First-principles data

Within hybrid DFT (HSE06), Au₃Pb₂AgS₄ in P1̄ is found to have a calculated bandgap energy of 1.71 eV. CdMgCs₂Br₆ in Fm3̄m was studied in r2SCAN+rVV10, where its atomic volume equals 31.8 A^3/atom. MgNa₂F₄ in Pbam (gap: HSE06, wavelength: 589, thickness: 500) was studied in DFT (r2SCAN), where its calculated Kane energy parameter of the lowest vertical band-to-band transition equals 0.00 eV. HfFeSi2 in Immm was studied in DFT (r2SCAN), where its enthalpy of formation equals -0.58 eV/atom. Experimentally, Al2O3 (R-3c) has a linear thermal expansion coefficient of 8 10⁻⁶/K (corundum (α), 293 to 1273 K). Within DFT (r2SCAN), sapphire (aluminum oxide) is found to have a fully quasi-harmonic mean linear thermal expansivity at T = 300 K computed with r2SCAN of 5.7 ×10⁻⁶ K⁻¹ and a fraction of the positive contribution to thermal expansion canceled by modes with negative Grüneisen parameters at 300 K (r2SCAN) of 0.0 %. In experiments on CuBS2 (I-42d), the band gap is 3.61 eV (powder, UV-Vis diffuse reflectance). Within DFT (r2SCAN), CuBS₂ in Pmc2₁ is found to have a calculated bandgap energy of 1.54 eV. Cs₂GeBr₆ in Fm3̄m was studied in r2SCAN+rVV10, where its magnetic moment equals 0.00 μ_B/atom. LaOI in P4/nmm was studied in DFT (r2SCAN), where its compression modulus equals 23 GPa.